Formula, Symmetry, System, Theory, Result, experiment
KSiBO4, "R-3m, rhombohedral", -, r2SCAN+rVV10, theoretical Eg^dir 5.50 eV, -
Si16Sb8As30Te9, "P-3, trigonal", -, HSE06, theoretical Eg^dir 0.65 eV, -
CeCuNTe, "P4/nmm, tetragonal", -, HSE06, theoretical Eg^dir 0.83 eV, -
scheelite-type AgTcO4, -, -, HSE06, theoretical Eg^dir 2.92 eV, -
TlMn3GaO8, "R-3m, rhombohedral", -, HSE06, theoretical Eg^dir 3.01 eV, -
Sr2NiH2O2, Fmmm, -, r2SCAN, theoretical Eg^dir 0.93 eV, -
Sr2CrWO6, I4/m, -, r2SCAN+U, theoretical Eg^dir 0.37 eV, -
SrAlTaO5, "C2/c, monoclinic", -, HSE06, theoretical Eg^dir 5.63 eV, -
BaMg5P4, "P-3m1, trigonal", -, r2SCAN, theoretical Eg^dir 1.87 eV, -
cubic perovskite BaSiO3, -, -, HSE06, theoretical Eg^dir 3.16 eV, -
CsPbI3, P-1, -, HSE06, theoretical Eg^dir 3.76 eV, -
RbVCl3, "P63/mmc, hexagonal", -, HSE06, theoretical Eg^dir 4.44 eV, -
BeGa2S4, "I-4, tetragonal", -, HSE06, theoretical Eg^dir 3.90 eV, -
NbVS4, "Pm, monoclinic", -, r2SCAN+rVV10, theoretical Eg^dir 0.51 eV, -
Ba3TaVO8, "R3m, rhombohedral", -, HSE06, theoretical Eg^dir 5.63 eV, -
Li3TlO2, "P4/nmm, tetragonal", -, r2SCANh, theoretical Eg^dir 2.67 eV; theoretical density 6.21 g cm⁻³, -
ordered Zr0.5Ti0.5O2, "P2/c, monoclinic", -, HSE06, theoretical Eg^dir 5.15 eV; theoretical density 5.35 g cm⁻³; E_hull (compound itself excluded from the hull) 20 meV atom⁻¹, "Zr0.5Ti0.5O2 (alloy, Pbcn): band gap 3.65 eV (diffuse reflectance at room temperature); Zr0.5Ti0.5O2 (orthorhombic, Pbcn): density 5.15 g/cm³ (theoretical density from unit cell)"
half-Heusler YNiBi, -, -, HSE06, theoretical Eg^dir 1.24 eV, -
GdCr3(BO3)4, R32, -, r2SCAN, theoretical Eg^dir 2.89 eV, -
HfZrO2S2, "R-3m, rhombohedral", -, HSE06, theoretical Eg^dir 2.57 eV, -
Ag5Cl7, "P-1, triclinic", non-spin-polarized, HSE06, theoretical Eg^dir 0.73 eV; theoretical density 4.39 g cm⁻³, -
ordered Rb0.2K0.8Cl, "Pmmm, orthorhombic", -, r2SCAN+rVV10, theoretical Eg^dir 4.75 eV, -
Rb2MgZnBr6, "P4/m, tetragonal", -, HSE06, theoretical Eg^dir 3.22 eV, -
RbInSn2Te6, "P1, triclinic", -, HSE06, theoretical Eg^dir 1.72 eV, -